DFT results

formula & symmetry & functional & V/N [Å³/atom] & measured \\
\hline
Cl$_{4}$SeTl$_{2}$ & P4/mmm & HSEsol & 30.7 & - \\
Al$_{13}$Pd$_{2}$ & I4/m & r2SCAN meta-GGA & 16.6 & - \\
HoLiPbSe$_{3}$ & Pnma & r2SCAN+rVV10 & 24.3 & - \\
LaO$_{12}$Sc$_{4}$Y$_{3}$ & Pm & r2SCAN meta-GGA & 12.5 & - \\
IrNa$_{2}$Sr$_{6}$ & Fm$\bar{3}$m & r2SCAN meta-GGA & 47.3 & - \\
O$_{4}$SbTa & P$\bar{1}$ & r2SCAN meta-GGA & 13.8 & O4SbTa (Pnna): volume = 13.37 Å³/atom (diffraction) \\
CrB-type BNb & - & r2SCAN meta-GGA & 11.4 & volume = 11.39 Å³/atom (diffraction) \\
brezinaite (Cr$_{3}$S$_{4}$) & - & r2SCAN meta-GGA & 16.7 & volume = 15.71 Å³/atom (diffraction) \\
Ag$_{2}$GeSe$_{2}$Te & Imm2 & r2SCAN meta-GGA & 27.6 & - \\
NbTi$_{8}$ & P6/mmm & GGA-PBEsol & 16.6 & - \\
CrKO$_{8}$S$_{2}$ & C2/m & r2SCAN+U & 13.5 & - \\
Rb2TiCl4F2 & C2/m & r2SCANh & 25.9 & - \\